Simulation summary

Within GGA-PBE, Ni$_2$WTi (P4/mmm) is found to have a net magnetic moment of 0.00 μB per atom. The (0001) surface of ilmenite-type LiNbO3 (R-3) (9.5 Å film) was studied in GGA-PBEsol, where its calculated smallest direct gap equals 4.050 eV. In the lab, bulk LiNbO3 (R3c) shows a smallest direct gap of 4.12 eV (optical absorption). A sheet of ZrTiN2Cl2 (P2/m) (2 layers) was studied in r²SCAN (remark: doubtful: it includes the strain energy of another functional's geometry), where its cleavage energy equals 0.02 J/m². Cd5S2SeTe2 (R3m) was studied in GGA-PBEsol, where its shear modulus (Hill average) equals 14.74 GPa, its Young's modulus (Hill average) equals 40.22 GPa, its elastic constant C11 equals 73.30 GPa, its elastic constant C12 equals 38.72 GPa, its elastic constant C13 equals 35.03 GPa and its elastic constant C33 equals 80.57 GPa.